Simulation summary

- Mg14AlGa [P-6m2]: PET-MAD-S 1.6 (machine-learned potential) mean atomic volume 22 Å^3/atom
- Co4 Hf1 Nb1 Si4 [Cmmm, #65], +2.4% biaxial strain parallel to (010): PBE mean atomic volume 14 Å^3/atom
- ZnCr2O4 [I41/amd]: PET-OMat-S (machine-learned potential) (remark: doubtful) mean atomic volume 11 Å^3/atom; vs lab value: ZnCr2O4 (Fd-3m): volume 10.32 Å³/atom (298 K, diffraction)
- Hf1 O4 Zr1 [I-4m2, #119]: PBE mean atomic volume 14 Å^3/atom
- Co2 Li2 O3 [P43212, #96]: PBE+U E_f -1.6 eV per atom
- Ag1 Er1 Ni4 [F-43m, #216], -0.5% biaxial strain parallel to (001): PBEsol (remark: doubtful) average DOS within approximately ±0.2 eV of the Fermi level 2.023 states/eV per atom, spin polarization near the Fermi level -55.13 %, energy relative to the unstrained structure -41.25 meV per atom
- wurtzite InN [P63mc], +1.5% biaxial strain in the (0001) plane: GFN1-xTB (tight binding) energy relative to the unstrained structure 3.192 meV per atom, mean in-plane stress (negative in compression) 1.935 GPa
- As1 Nb5 P5 Ta1 [Cm, #8]: optB88-vdW (remark: doubtful: it includes the strain energy of another functional's geometry) E_f -0.9 eV per atom